We ran r2SCAN+rVV10 on wolframite-type MgWO4 and found that its B0 is 155 GPa. Measurements on it find a bulk modulus of 144 GPa (single crystal, high-pressure single-crystal diffraction of Macavei and Schulz).
When Eu2CoAl4Si2 in I4/mmm, No. 139 is calculated with r2SCAN, the B0 is 72 GPa.
When La15Ni8O32 in Cm, No. 8 is calculated with r2SCAN, the B0 is 149 GPa.
We ran r2SCAN on Sr2Zr3O8 in C2/m, No. 12 and found that its B0 is 115 GPa.
When Fe11Pt5 in P4/mmm, No. 123 is calculated with r2SCAN, the B0 is 198 GPa.
When Li3YPt2 in C2/m, No. 12 is calculated with r2SCAN, the B0 is 62 GPa.
When Ca8La8MnFe8Sn7O48 in P1, No. 1 is calculated with r2SCAN+U, the B0 is 172 GPa.
When ZrNi2Si2 in I4/mmm, No. 139 is calculated with PBEsol, the B0 is 186 GPa.
We ran r2SCAN on DyCu4Al8 in I4/mmm, No. 139 and found that its B0 is 115 GPa.
We ran r2SCAN+rVV10 on Cs3P2I9 in P-3m1, No. 164 and found that its B0 is 16 GPa.
When Pt2Mo-type VNi2 in Immm is calculated with r2SCAN, the B0 is 235 GPa.
We ran r2SCAN on Pt5Ge2 in P4/mmm, No. 123 and found that its B0 is 216 GPa.
When orthorhombic CaHfO3 in Pnma, No. 62 is calculated with PBEsol, the B0 is 166 GPa.
When La16MnCu15Sb32 in I-42m is calculated with PBEsol, the B0 is 74 GPa.
We ran r2SCAN on LaIr2Zn2 in I4/mmm, No. 139 and found that its B0 is 129 GPa.
We ran r2SCAN+rVV10 on CsAuSiS3 in C2/m, No. 12 and found that its B0 is 16 GPa.